compound  space group  system  functional  result  lab value
cadmium aluminate (CdAl₂O₄)  Imma  +4.5% (001) biaxial strain, out-of-plane dimension fixed  DFT-PBEsol  hole mass (harmonic mean over directions) 1.135 m_e; energy relative to the unstrained cell 46.73 meV/atom; mean in-plane stress, positive in tension 14.12 GPa  -
TaNbInB  P3̄m1  with the lattice vectors of TaNbInC  DFT-r2SCAN  elastic constant C33 323.8 GPa; elastic constant C44 129.5 GPa; Poisson's ratio (Hill average) 0.257; longitudinal speed of sound in a polycrystal 5.718 km/s; transverse speed of sound in a polycrystal 3.272 km/s; elastic Debye temperature 432.5 K  -
Ru₅Ge  Cmmm  -  optPBE-vdW  density of states within about 0.2 eV of the Fermi level 1.094 states/eV per atom  -
Hf₂MoPt  P4/mmm  -  BEEF-vdW  density of states within about 0.2 eV of the Fermi level 0.703 states/eV per atom; mean Fermi velocity 4.051 10⁵ m/s; shear modulus (Hill average) 67.35 GPa; Young's modulus (Hill average) 178.6 GPa; elastic constant C11 265.1 GPa; elastic constant C12 139.3 GPa  -
Hf₂Ir₂Co₂ZnIn  P4̄m2  -  BLYP  density of states within about 0.2 eV of the Fermi level 0.375 states/eV per atom; spin polarisation near the Fermi level 67.88 %; largest spin moment on one atom 0.673 μB  -
Ga2B2N3As  P3m1  at 2 GPa  rev-vdW-DF2  volume 12.0 Å³/atom  -
Co₈Sn  I4/mmm  without spin polarization  MGGAC  density of states within about 0.4 eV of the Fermi level 1.869 states/eV per atom  -
Ti₇W₅  Cmmm  +3% (001) biaxial strain, out-of-plane dimension fixed  PET-MAD-S 1.6 (machine-learned potential)  energy relative to the unstrained cell 28.73 meV/atom; mean in-plane stress, positive in tension 9.071 GPa  -
Li₄Zn₃  P6/mmm  -  PET-OMAD-S (machine-learned potential)  lowest optical phonon at the zone centre (negative if imaginary) 80.37 cm⁻¹  -
C₇H₁₀O₅  P2₁  at p = 6 GPa  rVV10  volume 7.1 Å³/atom  C7H10O5 (P21) at ambient pressure: volume 9.03 Å³/atom (100 K, diffraction)
ordered ZnSe₀.₂₅Te₀.₅S₀.₂₅  Cm  -  DFT-r2SCAN  hole mass (harmonic mean over directions) 0.327 m_e  -
Cr₂PdTe₆  P3̄1m  uniaxial strain ε = -0.5% along [112̄0]  OFR2  density of states within about 0.2 eV of the Fermi level 0.408 states/eV per atom; spin polarisation near the Fermi level 29.60 %; largest spin moment on one atom 2.870 μB  -
C₁₈H₁₂N₄  P1̄  at p = 2 GPa  HSE06+D3(BJ)  mean electron mass 0.79 m_e  -
Cu₃CS₄  I4̄2m  uniaxial strain ε = +1% along [001]  DFT-r2SCAN  computed band gap 0.00 eV  -
L10 FeNi  P4/mmm  +2.4% uniaxial strain along [001]  WC  density of states within about 0.2 eV of the Fermi level 0.644 states/eV per atom; mean Fermi velocity 4.471 10⁵ m/s; spin polarisation near the Fermi level -24.63 %; largest spin moment on one atom 2.523 μB  unstrained FeNi (alloy, Fm-3m): ordered moment 2.6 μB (for Fe, neutron diffuse scattering)
Co₃Ni₂  P4/mmm  -  DFT-PBEsol  bulk modulus 240 GPa  -